K4CdCl6 (R-3c): calculated and measured properties

Volume. Calculations give 30.44 Å³/atom with MACE-MPA-0 (machine-learned potential), 27.83 Å³/atom with r²SCAN+rVV10, 28.65 Å³/atom with r²SCAN, 29.57 Å³/atom with HSE06 and 28.03 Å³/atom with PBEsol. In the lab it is 28.19 Å³/atom (diffraction), 28.41 Å³/atom (diffraction) and 27.64 Å³/atom (diffraction).

Lattice constant a. Calculations give 11.98 Å with PBEsol, 12.24 Å with HSE06 and 12.11 Å with r²SCAN. In the lab it is 12.105 Å (K4CdCl6 type) and 11.87 Å (diffraction).

Density. Calculations give 2.458 g/cm³ with HSE06 and 2.61 g/cm³ with r²SCAN+rVV10. Experiment gives 2.655 g/cm³ (single crystal, 293 K, flotation).

Lattice constant c. Calculations give 14.79 Å with PBEsol, 15.04 Å with HSE06 and 14.93 Å with r²SCAN. Measurements give 14.909 Å (K4CdCl6 type) and 14.95 Å (diffraction).